Simulation summary

formula & symmetry & system & theory & remark & calculated band gap E$_{g}$ [eV] & experiment \\
\hline
SrOBr & C2/m & - & HISS & - & 5.77 & - \\
MoN2 & P63/mmc & - & HSE06 & - & 1.59 & - \\
tetragonal AsBaBrMg & P4/nmm, #129 & - & DD-RSH-CAM & - & 2.07 & - \\
Ba2TiSnO6 & Fm-3m & - & DD-PBE0 & - & 4.96 & - \\
orthorhombic LaO$_{3}$Y & - & at 3 GPa & B3LYP & - & 6.65 & - \\
chalcopyrite AgGaSe$_{2}$ & - & [110] axis strained by +2.4%, remaining dimensions unchanged & GW (G0W0 from HSE06) & - & 1.64 & unstrained AgGaSe2 (I-42d): band gap = 1.83 eV \\
monoclinic Al$_{8}$CaCdO$_{14}$ & C2, #5 & [010] axis strained by +1.5%, remaining dimensions unchanged & HISS & - & 6.03 & - \\
trigonal HfMn$_{2}$O$_{6}$ & P$\bar{3}$1m, #162 & - & r²SCAN & not the ground state & 2.17 & - \\
orthorhombic GaNbPd & Fmm2, #42 & - & PBEsol+DMFT & - & 0.00 & - \\
MnNi7 & Fm-3m & -2.25% biaxial strain in the (001) plane, other dimensions held & PBEsol & - & 0.00 & - \\
monoclinic Nb$_{2}$PtTa$_{2}$ & Cm, #8 & [010] axis strained uniaxially by +2.4% & HISS & - & 0.00 & - \\
Sn5SSeTe3 & Cm & on the lattice of Ge5SSeTe3 & optB88-vdW & - & 0.00 & - \\
monoclinic Br$_{3}$ClIn$_{4}$ & Cm, #8 & - & HSE06 & - & 1.84 & - \\
monoclinic Al$_{2}$InN$_{4}$Sc & P2/m, #10 & at 4 GPa & HSE06 & - & 3.07 & - \\
cubic AgAuBaCa & F$\bar{4}$3m, #216 & - & HSE06 & - & 0.00 & - \\
orthorhombic Hf$_{2}$N$_{2}$Sc & Immm, #71 & constrained to the ScTi$_{2}$N$_{2}$ lattice & rSCAN & - & 0.00 & - \\
hexagonal Cu$_{2}$Eu$_{2}$GeSi & P$\bar{6}$m2, #187 & constrained to the Ca$_{2}$Cu$_{2}$SiGe lattice & HSE06 & doubtful: it relaxed to a cell whose proportions differ from the given one's by over 8% & 0.00 & - \\
monoclinic P$_{2}$Pd & C2/c, #15 & [001] axis strained uniaxially by -2.4% & B3PW91 & - & 1.43 & unstrained P2Pd (C2/c): band gap = 0.65 eV \\
orthorhombic Al$_{4}$As$_{3}$P & Amm2, #38 & at 4 GPa & HSE06 & - & 1.89 & - \\
orthorhombic IrLa & Cmcm, #63 & - & HSE06 & - & 0.00 & - \\
triclinic Al$_{3}$GaO$_{4}$ & P1, #1 & [001] axis strained uniaxially by -2.4% & PBEsol & - & 2.44 & - \\
rhombohedral AlInTe$_{2}$ & R$\bar{3}$m, #166 & - & r²SCAN & - & 0.00 & - \\
KFeO6Cl & P312 & - & PBE0 & - & 3.89 & - \\
trigonal MgS$_{3}$Zn$_{2}$ & P3m1, #156 & (0001) biaxial strain, ε = +0.5% & DD-r2SCANH & - & 4.14 & - \\
Zr8CuRuRh2 & I4/mmm & - & LDA & - & 0.00 & - \\
rhombohedral GePt$_{2}$SiZr$_{2}$ & R3m, #160 & - & B3PW91 & - & 2.10 & - \\
hexagonal GaKO$_{2}$ & P6$_{3}$/mmc, #194 & - & B1WC & - & 4.78 & - \\
AgCuF6 & P312 & +3.6% shear strain between [11-20] and [1-100] & PBEsol & - & 0.00 & - \\
tetragonal F$_{5}$K$_{2}$Mo & P4/mmm, #123 & - & HSE06 & not the ground state; doubtful: two programs disagree under PBEsol & 3.48 & - \\
BeCd3S2Se2 & R3m & +1% biaxial strain in the (10-10) plane, other dimensions held & HSE06 & - & 1.73 & - \\
ZnAs2 & I4122 & on the lattice of CdAs2 & M11 & - & 4.73 & unstrained ZnAs2 (P21/c): band gap = 0.92 eV \\
monoclinic CaK$_{2}$S$_{4}$Ti & P2/m, #10 & - & BEEF-vdW & - & 0.54 & - \\